| Formula | Space group | System | experiment | Method | Volume per atom [Å^3/atom] |
|---|---|---|---|---|---|
| Ca1 N4 Sr1 Zr2 | P4mm, no. 99 | - | - | r²SCAN+D3(BJ)-ATM | 16.4 |
| K2PdS2 | Immm | - | - | optB86b-vdW | 23.8 |
| Lu1 O5 S1 Sb1 Zn2 | P1, no. 1 | - | - | MACE-MPA-0+D3(BJ) (machine-learned potential) | 13.0 |
| Cd1 In4 Mg3 Pt4 | P-43m, no. 215 | - | - | r²SCAN+rVV10+SOC | 20.9 |
| moissanite-6H (SiC) | - | - | volume 10.36 Å³/atom (6-layer polytype, diffraction) | PET-OMat-S (machine-learned potential) | 10.5 |
| Ca2 Ge1 Mg2 Sn1 | Imma, no. 74 | - | - | PBEsol | 25.1 |
| Bi1 Co2 Sb1 Zr2 | P-4m2, no. 115 | superlattice, 1/1 stacking | - | vdW-DF2 | 21.0 |
| Cl1 N3 Sr1 | P21/m, no. 11 | - | - | SevenNet-0 (machine-learned potential) | 18.0 |
| Bi1 K2 S4 Y1 | P2/m, no. 10 | - | - | PBEsol | 25.8 |
| TiSeTe | P-3m1 | - | - | r²SCAN+rVV10 | 25.0 |
| Ti3AlC | Pm-3m | +2.25% uniaxial strain along [110] | - | r²SCAN-L | 14.6 |
| KBiIn2I5Cl | P1 | - | - | r2SCAN | 45.1 |